First-principles data

Crystal	Space group	Functional	Result	measured
HfFe5S8	R-3m, No. 166	r2SCAN linear response, Monte Carlo	T_C from linear-response J_ij 444 K	-
CoCuGa3	P4mm	r2SCAN	shear modulus of elasticity 54 GPa; Young's modulus of elasticity 142 GPa	-
VFeRb2O5	P2_12_12_1, No. 19	r2SCAN	net magnetic moment μ 0.0 μ_B/atom	-
CsFeSe2	C2/c	HSE06	calculated band-gap energy 2.3 eV	-
CuMgSm4	F-43m, No. 216	r2SCAN	average volume per atom 29 Å3/atom	-
Mg2GeO4	Fd-3m	r2SCAN	calculated E_g (direct) 4.12 eV	Mg2GeO4 (spinel, Fd-3m): optical gap 5.1 eV (film, spectroscopic ellipsometry)
Au2(Se2O5)(SeO3)2	C2/c	HSE06	calculated band-gap energy 3.1 eV	-
ReNa5O6	C2/m, No. 12	r2SCAN	average volume per atom 12 Å3/atom	volume 10.83 Å³/atom (diffraction)